Calculated properties

| Compound | Symmetry | Case | expt. | Theory | Remark | Result |
|---|---|---|---|---|---|---|
| dinickel boride | I4/mcm, no. 140 | (101) surface, 6.4 Å thick | - | r2SCAN | - | density of states within about 0.2 eV of the Fermi level 0.621 states/eV per atom |
| intermetallic CoAl6 | Immm, no. 71 | - | - | PBE | - | density of states within about 0.2 eV of the Fermi level 0.337 states/eV per atom |
| titanium carbide | P6_3/mmc, no. 194 | - | - | PW91 | - | density of states within about 0.2 eV of the Fermi level 0.128 states/eV per atom |
| Zr | - | (0001) film, about 13 Å thick, with Sc for the outermost Zr | - | PBE | - | density of states within about 0.2 eV of the Fermi level 1.237 states/eV per atom |
| sodium manganese antimonide NaMnSb | P4/nmm, no. 129 | (100) surface, 8.7 Å thick | - | PBEsol | not the ground state | density of states within about 0.2 eV of the Fermi level 0.735 states/eV per atom; spin polarisation near the Fermi level 14.06 %; largest spin moment on one atom 3.218 μB |
| iron palladium | R-3m, no. 166 | (11-20) surface, 9.5 Å thick | - | PBE | - | density of states within about 0.2 eV of the Fermi level 0.938 states/eV per atom |
| intermetallic RuCuAl4 | P4/mmm, no. 123 | (101) surface, 6.7 Å thick | - | PBE | doubtful | density of states within about 0.2 eV of the Fermi level 0.509 states/eV per atom |
| chromium iron telluride CrFeTe2 | Imm2, no. 44 | (010) surface, 5.7 Å thick | - | PBE | - | density of states within about 0.2 eV of the Fermi level 0.675 states/eV per atom; spin polarisation near the Fermi level 10.78 %; largest spin moment on one atom 3.460 μB |
| CoFe | P-6m2 | (11-20) surface, 6.2 Å film | - | PBE | doubtful | density of states within about 0.2 eV of the Fermi level 1.098 states/eV per atom; spin polarisation near the Fermi level -72.54 % |
| intermetallic TiW | Cmmm, no. 65 | (010) surface, 4.5 Å thick | - | PBE | - | density of states within about 0.2 eV of the Fermi level 1.659 states/eV per atom |
| B27 titanium monosilicide | - | (100) surface, 9.8 Å thick | - | rVV10 | - | density of states within about 0.2 eV of the Fermi level 0.605 states/eV per atom |
| AlFe | Pm-3m | - | ordered moment = 0 μB (for Fe) | LDA | - | density of states within about 0.2 eV of the Fermi level 1.137 states/eV per atom; mean Fermi velocity 3.170 10⁵ m/s; spin polarisation near the Fermi level -59.90 %; largest spin moment on one atom 0.623 μB |
| palladium nickel silicide PdNiSi2 | P2_1/m, no. 11 | (001) surface, 5.8 Å thick | - | PBE | - | density of states within about 0.2 eV of the Fermi level 0.513 states/eV per atom |
| Ti2SiGe | C2/m, no. 12 | (010) surface, 7.3 Å thick | - | PW91 | - | density of states within about 0.2 eV of the Fermi level 0.750 states/eV per atom |
| δ′-niobium nitride | - | - | - | PBE | - | density of states within about 0.2 eV of the Fermi level 0.199 states/eV per atom; mean Fermi velocity 4.698 10⁵ m/s |
| Te | Pm-3m | (001) surface, 9.6 Å film | - | r2SCAN | doubtful | density of states within about 0.2 eV of the Fermi level 0.618 states/eV per atom |